Computed values

DFT-PBE predicts that lithium zinc antimonide (P6_3mc, No. 186) has a calculated VBM–CBM gap of 0.50 eV.

SevenNet-l3i5 (machine-learned potential) predicts that strontium magnesium niobate (P-3m1, No. 164) (-0.5% [11-20] uniaxial strain) has a strain energy per atom of 0.186 meV per atom and a uniaxial stress (tension positive) of -0.915 GPa.

Measurements on Pd3Mn (phase not stated) find an ordered moment of 4 μB (for Mn, neutron diffraction). DFT-PBE predicts that L12 Pd3Mn (Pm-3m) has an electronic density of states near the Fermi level (within about 0.2 eV) of 0.958 states/eV per atom, a spin polarization near EF of -14.95 % and a highest spin magnetic moment among all atomic sites of 3.936 Bohr magnetons.

DFT-PBEsol predicts that Cd5SSe2Te2 (R3m) has a calculated VBM–CBM gap of 0.00 eV.

When unstrained B (phase not stated) is measured, the static permittivity is 13 (at 0.5 MHz). DFT-PBEsol gives α-B (R-3m) (+1.2% shear strain between [1-100] and [0001]) an εs of 9.7.

As measured, InSb (F-43m) has a volume of 33.85 Å³/atom (diffraction). DFT-PBE gives zinc-blende indium monoantimonide a volume per atom of 36.4 Å³/atom.

DFT-PBEsol predicts that MnP-type FeAs (Pnma) (+1.5% biaxial strain in the (100) plane, other dimensions held) (remark: doubtful) has an electronic density of states near the Fermi level (within about 0.2 eV) of 0.367 states/eV per atom.

DFT-PBEsol gives a freestanding sheet of GeBi2Te4 (remark: doubtful) an ionization potential of 4.62 eV.

PET-MAD-S 1.6 (machine-learned potential) predicts that a sheet of Hf2Zr3S10 (+1.2% biaxial strain in its plane) has a strain energy per atom of 3.134 meV per atom and a mean in-plane 2D stress (positive = tensile) of 1.040 N/m.

Experimentally, unstrained MnS (F-43m) has a volume of 21.95 Å³/atom (diffraction). PBE+rVV10L+U gives manganese monosulfide (R-3m, No. 166) (+0.8% [0001] uniaxial strain) a volume per atom of 18.0 Å³/atom.

DFT-r2SCAN gives Sn3MoS7Te (R3m, No. 160) (remark: doubtful: it includes the strain energy of another functional's geometry) a formation energy from the elements of -0.41 eV per atom.

r2SCAN+rVV10 gives GeSi4C5 (R3m) (remark: doubtful: it includes the strain energy of another functional's geometry) a formation energy from the elements of 0.55 eV per atom.

DFT-r2SCAN predicts that SnC7 (R3, No. 146) has a volume per atom of 7.8 Å³/atom.

DFT-PBE predicts that CsLiTa2O6 (P4/mmm) (on the lattice of RbLiTa2O6) has a calculated VBM–CBM gap of 2.10 eV.

DFT-PBE predicts that Mg2SnTe3 (Immm) has a formation energy from the elements of -0.61 eV per atom.

DFT-r2SCAN gives AlScN2 (Cm, No. 8) (-1.5% equibiaxial strain in (010), other strain components zero) (remark: doubtful) an electron effective mass of 1.27 m_0.